DFT results

1. MnP-type PW (Pnma): DFT-PBE lattice constant a 5.760 Å, b-axis lattice constant 3.270 Å, c-axis lattice parameter 6.249 Å, crystal density 12.12 g/cm^3, average nearest-neighbor distance ⟨dNN⟩ 2.475 Å, minimum distance between any two atoms 2.475 Å; vs expt.: a = 5.722, b = 3.243, c = 6.211 Å (MnP-type orthorhombic, 300 K, Pnma setting, powder X-ray diffraction, on the paper's own axes), density 12.06 g/cm³ (MnP type, direct density measurement)
2. L11 CuNi (R-3m), (10-10) slab, slab thickness = 5.0 Å: RPBE electronic density of states near the Fermi level (within about 0.2 eV) 1.035 states/eV per atom, near-EF spin polarization -53.38 %, largest atomic spin magnetic moment 0.602 μB
3. ordered WS0.5Se1.5 (P-3m1), neutral antisite W on the Se sublattice (site 1 of 3), supercell of 36 atoms: rev-vdW-DF2 avg. 1NN radial relaxation around the defect (+ outward, − inward) -0.097 Å, maximum host-atom displacement Δr_max 0.097 Å
4. ordered Mg0.25Zn0.75O (P3m1), (11-20) slab, slab thickness = 8.0 Å: DFT (LDA) computed VBM–CBM gap 1.68 eV; vs expt.: Mg0.25Zn0.75O (alloy, wurtzite, P63mc): band gap 3.8 eV (film, 300 K, optical absorption)
5. BN (P-6m2), 2D slab, layer count 2: revPBE (remark: doubtful) IP 5.75 eV
6. InN3Sc2 (C2/m), (100) slab, slab thickness = 9.5 Å: DFT (LDA) IP 4.47 eV
7. LaNaOSe (R3m), neutral Cu at an interstitial site, pure-element reservoirs, 28-atom supercell: SevenNet-0 (machine-learned potential) formation energy E_f 1.06 eV
8. CGeO4 (P1): DFT-PBEsol electron band mass 0.74 m_0
9. C4NbSi2Ta (P-42m): DFT-PBE electronic density of states near the Fermi level (within about 0.4 eV) 0.543 states/eV per atom
10. N3Sc2V (P-3m1), (10-10) slab, slab thickness = 8.0 Å: DFT-PBE electronic density of states near the Fermi level (within about 0.2 eV) 0.460 states/eV per atom
11. B2NbO8Ta (I-4m2): DFT-PBE lattice constant a 6.281 Å, c-axis lattice parameter 5.519 Å
12. ordered W0.5Mo0.5Ge, film, in (10-10) orientation,, thickness ≈ 8 Å, Si substituted for the outermost Ge: DFT-PBE work function Φ 4.34 eV
13. NiRuSi (P-62m): PET-OMat-S (machine-learned potential) C44 106.0 GPa, Poisson's ratio (Hill) 0.361, polycrystalline longitudinal sound velocity 5.968 km s⁻¹, polycrystalline transverse sound velocity 2.781 km s⁻¹, Debye temperature from elastic constants 401.6 K
14. pyrite-type PtSb2 (Pa-3), neutral Sb vacancy defect, supercell of 24 atoms: DFT-r2SCAN avg. 1NN radial relaxation around the defect (+ outward, − inward) -0.022 Å, maximum host-atom displacement Δr_max 0.289 Å
15. CdMgO4SnZn (Pmmm): DFT-PBEsol (remark: doubtful: the cell and its end members may not have kept one structure) Mg2CdZnO4–Sn2CdZnO4 mixing energy (P4/mmm endmembers as reference) 58.03 meV per atom
16. Mo3ReS8 (Imm2), neutral Mo vacancy (site 1 of 2), 24-atom cell, from the pure elements: optB88-vdW (remark: doubtful: it includes the strain energy of another functional's geometry) formation energy E_f 5.79 eV
17. HgSSeZn (R3m), neutral Se vacancy defect, supercell of 28 atoms: DFT-PBE avg. 1NN radial relaxation around the defect (+ outward, − inward) -0.180 Å, maximum host-atom displacement Δr_max 2.149 Å
18. AsS2Sb2 (C2/m), neutral antisite Sb on the As sublattice, pure-element reservoirs, 30-atom supercell: MACE-MPA-0 (machine-learned potential) formation energy E_f 0.10 eV
19. antifluorite Rb2S (Fm-3m): PET-MAD-S 1.6+D3(BJ) (machine-learned potential) mean atomic volume 38.0 Å3/atom; vs expt.: volume 37.31 Å³/atom (diffraction)
20. SSeZr (P-3m1), 2D slab, layer count 2: DFT-r2SCAN IP 6.17 eV
21. C2FSc3 (P-3m1), neutral F vacancy defect, supercell of 24 atoms: DFT-r2SCAN (remark: doubtful: two programs disagree under PBEsol) total magnetic moment per cell 1 μB
22. Cd3HgSeTe3 (R3m): Stillinger-Weber (force field) lowest zone-center optical phonon frequency (negative if imaginary) 33.07 cm⁻¹
23. Mn3Ir (P63/mmc): CHGNet 0.3.0 (machine-learned potential) mean atomic volume 11.8 Å3/atom
24. AlAu2Mg (P63/mmc), substitutional Sn impurity at the Al site, 1 in every 8 substituted: DFT-PBE lattice constant a 4.452 Å, c-axis lattice parameter 8.702 Å, mean distance between the dopant and its 6 nearest neighbours 2.806 Å, change in average atomic volume 1.664 %